First-principles data

LDA (VWN) run on CoAu2InSn (space group No. 156) finished: total magnetic moment per atom = 0.28 μ_B/atom
SevenNet-l3i5 (machine-learned potential) run on Zr2Al3C4 (space group No. 194) finished: volume = 12.2 A^3/atom
PET-OMAD-S (machine-learned potential) run on AgCu2Sn (space group No. 6), uniaxial strain ∥ [001]: +3.6% finished: volume = 15.5 A^3/atom
PBE run on NaLi2F3 (space group No. 139) finished: a-axis length = 3.096 Å, cell parameter along the c axis = 12.76 Å, mass density = 2.550 g/cm^3, avg. NN distance rNN = 2.011 Å
rigid-ion Morse (force field) run on tetragonal BaTiO3 (space group P4mm), at 7.5 GPa (remark: doubtful) finished: lowest zone-center optical phonon frequency (negative if imaginary) = 204.2 cm^-1
PBE run on InGaSb2 (space group P4/mmm) finished: volume = 26.1 A^3/atom
PBEsol run on ZrNb5N6 (space group R32), +1.5% biaxial strain in the (10-10) plane finished: volume = 10.8 A^3/atom
WC run on LiSi2 (space group No. 164) finished: formation energy from the elements = 0.04 eV/atom
PBEsol run on HfCrN2 (space group No. 187) finished: Fermi-surface average of vF = 1.611 10⁵ m/s
LDA run on TiZr2Al (space group No. 225), in the HfZr2Al lattice finished: total magnetic moment per atom = 0.33 μ_B/atom
HSE06@PBE run on Si2Sb2O (space group No. 36) (remark: doubtful: the step to a band edge, which was taken from another method's bands, may not hold here) finished: calculated bandgap energy = 0.48 eV
PBE+D3(BJ) run on TaWS4 (space group No. 187), +1% equibiaxial strain in (0001) finished: a-axis length = 3.260 Å, cell parameter along the c axis = 12.00 Å, mass density = 7.411 g/cm^3, avg. NN distance rNN = 2.443 Å, shortest W–neighbor distance in the first coordination shell = 2.429 Å, longest W bond length in the first coordination shell = 2.429 Å
GW (G₀W₀@PBE) run on 1T-HfSe2 (space group No. 164) finished: calculated minimum direct band gap = 2.103 eV [measured: smallest direct gap = 2.02 eV (1T, reflectivity)]
LDA run on ZrTaNbN3 (space group No. 44), +1.2% equibiaxial strain in (001) finished: density of electronic states g(E) within roughly 0.2 eV on either side of the Fermi level = 0.408 states/eV per atom, strain energy per atom = 5.107 meV/atom, mean in-plane stress σ∥ (positive = tensile) = 6.228 GPa
PBE run on A15 V3Ge (space group Pm-3n), +0.75% uniaxial strain along [001] finished: density of electronic states g(E) within roughly 0.2 eV on either side of the Fermi level = 1.456 states/eV per atom, strain energy per atom = 0.142 meV/atom, uniaxial stress (+ tensile, − compressive) = 0.992 GPa
PET-OMAD-S (machine-learned potential) run on diamond (C) finished: volume = 5.6 A^3/atom [measured: volume = 5.67 Å³/atom (303 K, diffraction)]
PET-OMat-S+D3(BJ) (machine-learned potential) run on AlB3Sb4 (space group No. 187) (remark: doubtful: it relaxed to a cell whose proportions differ from the given one's by over 8%) finished: formation energy from the elements = 1.02 eV/atom
revPBE+D3(BJ) run on Zn2GeSiN4 (space group Pc), -1.5% biaxial strain in the (010) plane finished: calculated minimum direct band gap = 3.108 eV
r²SCAN run on Pb2TaTiO6 (space group Fm-3m) (remark: doubtful: it includes the strain energy of another functional's geometry) finished: formation energy from the elements = -2.45 eV/atom
SCC-DFTB (tight binding) run on BC8 Si finished: Hill-averaged shear modulus GH = 59.26 GPa, polycrystalline Young's modulus (Hill) = 148.6 GPa, energy relative to the diamond cubic phase = 202.6 meV/atom, Poisson's ratio (Hill) = 0.254, empirical Vickers hardness estimate = 8.948 GPa, isotropic aggregate VP = 8.446 km s⁻¹ [measured: Si (Fd-3m): shear modulus = 66.7 GPa (298 K, Voigt-Reuss-Hill average), microindentation hardness = 11.27 GPa, longitudinal speed of sound = 8.43 km/s (approximate, anisotropic); Si (diamond, Fd-3m): Poisson's ratio = 0.27 (single crystal, 300 K); Si (phase not stated): Young's modulus = 164 GPa (polycrystal, indentation modulus, as-grown fluidized-bed granules, nanoindentation)]
PBEsol run on ScGa3Al2N6 (space group No. 156) (remark: without LO-TO splitting) finished: highest Γ-point phonon frequency = 781 cm^-1
HSEsol run on ordered Ba0.5Sr0.5TiO3 (space group No. 225) finished: calculated minimum direct band gap = 3.062 eV [measured: Ba0.5Sr0.5TiO3 (alloy, Pm-3m): smallest direct gap = 3.96 eV (film, optical transmittance)]
PBEsol run on HfTiN2 (space group C2/m), +1.5% biaxial strain in the (100) plane finished: a-axis length = 10.11 Å, cell parameter along the b axis = 3.135 Å, cell parameter along the c axis = 5.446 Å, mass density = 9.941 g/cm^3, avg. NN distance rNN = 2.148 Å, shortest Ti–neighbor distance in the first coordination shell = 2.127 Å
LDA run on KScO2 (space group R-3m), -3% uniaxial strain along [1-100] finished: volume = 12.7 A^3/atom